First-principles data

When monoclinic Cl8HfZr [#3] is calculated with PET-OMat-S (machine-learned potential) (remark: doubtful: it includes the strain energy of another functional's geometry), the energy of mixing from HfCl4 and ZrCl4 in the P2/c structure is -0.522 meV/atom.
We ran DFT (PBE) on tetragonal Cd4HgS5 [#119] and found that its mean electron effective mass is 0.09 m_e.
We ran PBEsol+D3(BJ) on AlInGaAs3 [P1] and found that its hole mass (harmonic mean over directions) is 0.115 m_e.
When Ga5P2As3 [R3m] is calculated with PBEsol+D3 (remark: doubtful: it includes the strain energy of another functional's geometry), the formation energy is -0.3 eV/atom.
We ran revPBE+U on a (100) film of TiNbO4 (about 10 Å thick ({110} on the underlying tetragonal axes)) and found that its density of states within about 0.2 eV of the Fermi level is 0.310 states/eV per atom.
When the (100) surface of InAl6 [C2/m] (9.4 Å film) is calculated with DFT (PBE) (remark: doubtful: it includes the strain energy of another functional's geometry), the surface energy is 0.7 J/m2.
We ran DFT (PBEsol) on the hexagonal AlC2V(11-20) surface [#186] (8.2 Å film) and found that its mean distance to the nearest neighbour is 1.878 Å, its distance between the film's outermost nuclei is 6.761 Å and its shortest distance between two atoms is 1.804 Å.
We ran PBE+D3(BJ) on a Cl substitutional on Se (Cl(Se)) (next to 1 Nb and 2 W) in orthorhombic NbS2Se2W [#25] (12.5% Cl) (remark: doubtful) and found that its density of states within about 0.4 eV of the Fermi level is 0.366 states/eV per atom.
When a two-dimensional crystal of monoclinic GaIn3SSe3 [#6] (2 layers) is calculated with r2SCAN+rVV10 (remark: doubtful), the ionization energy is 6.0 eV.
When a neutral Se-site vacancy (V(Se)) (site 3 of 3) in trigonal HfSe3TeZr [#156] (24-atom cell) is calculated with rev-vdW-DF2, the density of states within about 0.4 eV of the Fermi level is 0.445 states/eV per atom.
We ran DFT (PBEsol) on the orthorhombic NiPtSi2(010) surface [#26] (17.3 Å film) and found that its work function is 4.8 eV.
When orthorhombic manganese monophosphide [#62] is calculated with DFT (PBE), the volume is 12 Å³/atom. Measurements on it find a volume of 12.34 Å³/atom (diffraction).
We ran PBE+D3(BJ) on a two-dimensional crystal of 2H ε-gallium(II) selenide (1 layer) and found that its cleavage energy is 0.3 J/m2.
When a neutral Ga-on-In antisite (Ga(In)) in tetragonal Ga3InSb4 [#115] (32-atom cell, from the pure elements) is calculated with r2SCAN meta-GGA, the formation energy is 0.0 eV.
We ran DFT-LDA on a Hg substitutional on Ga (Hg(Ga)) in trigonal AlB2GaN4 [#156] (1 in 4) and found that its calculated gap between filled and empty levels is 0.000 eV.
We ran HSE03 on rhombohedral Al4As3Sb [#160] and found that its calculated widest gap near the Fermi level is 1.198 eV and its calculated gap between filled and empty levels is 1.198 eV.
When a two-dimensional crystal of tetragonal CdMoO6Te [#113] (2 layers) is calculated with SCAN, the mean electron effective mass is 1.09 m_e.
We ran r2SCAN+rVV10 on a neutral Pd vacancy in LaPd2As2 [I4/mmm] (25-atom cell) and found that its density of states within about 0.4 eV of the Fermi level is 0.342 states/eV per atom.
We ran WC on the trigonal AlGaInP3(11-20) surface [#156] (7.9 Å film) and found that its calculated smallest direct gap is 1.535 eV.
When a Sb substitutional on Se (Sb(Se)) (site 5 of 7) in trigonal SSe7TiZr3 [#156] (1 in 21) is calculated with PBE+D3(BJ), the lattice constant a is 3.660 Å, the lattice constant c is 23.73 Å, the mean distance from the doped site to its 3 nearest neighbours is 2.927 Å and the change in volume per atom is -0.358 %.
When a two-dimensional crystal of rhombohedral cadmium(II) chloride (CdCl2) [#166] (5 layers) is calculated with PBE+D3(BJ), the ionization energy is 7.9 eV.
We ran revPBE on the orthorhombic Co2MoSi2Ti(100) surface [#31] (3.6 Å film) and found that its density of states within about 0.2 eV of the Fermi level is 1.216 states/eV per atom.
When monoclinic S4SnZr [#10] is calculated with DFT-LDA (remark: doubtful: it includes the strain energy of another functional's geometry), the formation energy is -1.0 eV/atom.
We ran DFT (PBE) on the monoclinic GeSi3Ti2(010) surface [#13] (8.3 Å film) (remark: doubtful: it includes the strain energy of another functional's geometry) and found that its surface energy is 1.4 J/m2.
When the B1 zirconium mononitride(001) surface (6.9 Å film) is calculated with DFT (PBE), the density of states within about 0.2 eV of the Fermi level is 0.323 states/eV per atom.
We ran DFT-LDA on tetragonal CHf4N2 [#139] and found that its density of states within about 0.4 eV of the Fermi level is 0.419 states/eV per atom.
When rhombohedral BaNb2O12Sr2Zr2 [#160] is calculated with DFT (PBEsol), the volume is 14 Å³/atom.
When B2 CdSr is calculated with PET-OMAD-S (machine-learned potential), the volume is 31 Å³/atom. Experimentally, CdSr (Pm-3m) has a volume of 32.07 Å³/atom (diffraction).
We ran PBE+D3(BJ) on Cd substituting for In in beta-InSe [P63/mmc] (under -4.5% of biaxial strain in the (0001) plane, 1 in 16) and found that its lattice constant a is 3.852 Å, its lattice constant c is 16.97 Å, its mean distance from the doped site to its 4 nearest neighbours is 2.649 Å and its change in volume per atom is -1.909 %.
When NbVO5 [Cc] is calculated with DFT (PBE), the calculated widest gap near the Fermi level is 2.031 eV and the calculated gap between filled and empty levels is 2.031 eV.
We ran HSE06 hybrid DFT on an As substitutional on O (As(O)) (site 3 of 3) in orthorhombic tantalum(V) oxide (Ta2O5) [#65] (1 in 20) and found that its calculated widest gap near the Fermi level is 1.348 eV, its calculated gap between filled and empty levels is 1.348 eV, its net spin moment of the cell is 1 μB and its largest spin moment on one atom is 0.383 μB. When undoped Ta2O5 (phase not stated) is measured, the band gap is 3.9 eV.
When a Cu substitutional on Ni (Cu(Ni)) in tetragonal NiZr2 [#140] (under +1.2% of biaxial strain in the (001) plane, 25% Cu) is calculated with PBE+SOC, the density of states within about 0.4 eV of the Fermi level is 1.074 states/eV per atom.